Computed values

PET-OMat-S (machine-learned potential) run on monoclinic As3 Ba1 W1 in C2/m (remark: without LO-TO splitting) finished: ω_max(Γ) = 281 cm^-1
HSEsol run on L12 FePd3, under 5 GPa finished: magnetic moment = 1.14 μB per atom [experiment: FePd3 (Pm-3m) at ambient pressure: saturation moment per atom = 1.09 μB (experimental moment per formula unit)]